Formula; Space group; Case; measured; Method; Remark; Result
Ga1 In1 S1 Se1; P3m1; biaxially strained by +3.6% in the (0001) plane; -; MACE-MPA-0+D3(BJ) (machine-learned potential); -; volume 27.4 Å³ per atom
InI (indium monoiodide); Cmcm; -; -; HSE06@PBE; -; calculated smallest direct gap 1.765 eV
As4 Cl2 Cr1 H12 I1; C2/m; -; -; PBE0; -; calculated band gap 3.37 eV
La2CdSnO6; P21/c; +1.2% shear strain between [100] and [010]; -; DFT (PBEsol); -; mean electron mass 0.60 electron masses
Au1 In1 Pd1 Sn1; P3m1; -; -; DFT (PBEsol); -; "resistivity times mean free path, ρλ (in the basal plane) 8.204 10⁻¹⁶ Ω m²; resistivity times mean free path, ρλ (along c) 13.57 10⁻¹⁶ Ω m²"
C2 Ga1 Ta1; P63mc; -; -; PET-OMat-S+D3(BJ) (machine-learned potential); -; volume 13.5 Å³ per atom
Al2 Co1 Ni2 Ti1; Amm2; ε_[010] = -0.8%, uniaxial; -; EAM (force field); doubtful: it relaxed to a cell whose proportions differ from the given one's by over 8%; "energy relative to the unstrained cell 0.169 meV/atom; uniaxial stress, positive in tension -0.511 GPa"
As2 Ga4 In1 Sb3; R3m; -; -; PET-MAD-S 1.6 (machine-learned potential); -; bulk modulus 52 GPa
PtSe2; P-3m1; on the lattice of SnSe2; PtSe2 (1T, P-3m1): band gap = 0.62 eV (film, bilayer, scanning tunneling spectroscopy); LDA (VWN); -; calculated band gap 0.33 eV
cubic aluminium nitride; F-43m; -; AlN (F-43m): smallest direct gap = 5.93 eV (film, spectroscopic ellipsometry); B3PW91; -; calculated smallest direct gap 5.931 eV
Co3 W1; Pmmm; ferromagnetic; -; DFT (PBE); -; "density of states within about 0.4 eV of the Fermi level 1.057 states/eV per atom; spin polarisation near the Fermi level -26.61 %; largest spin moment on one atom 1.455 μB"
Ba2PbTiO6; Fm-3m; -; -; SevenNet-l3i5 (machine-learned potential); -; "shear modulus (Hill average) 76.77 GPa; Young's modulus (Hill average) 194.1 GPa; elastic constant C11 235.7 GPa; elastic constant C12 88.07 GPa; elastic constant C44 78.80 GPa; Poisson's ratio (Hill average) 0.264"
rhombohedral elemental antimony; -; -; -; DFT (PBEsol); doubtful; density of states within about 0.4 eV of the Fermi level 0.182 states/eV per atom
Al1 Ga2 O6 Sc1; R3; -; -; MACE-MPA-0 (machine-learned potential); -; volume 10.1 Å³ per atom
Hf4 Se10 Ti1; -; atomically thin sheet; -; DFT (PBEsol); -; ionization potential 5.32 eV
As1 In4 P2 Sb1; Pmm2; -; -; DFT (PBE); -; volume 29.6 Å³ per atom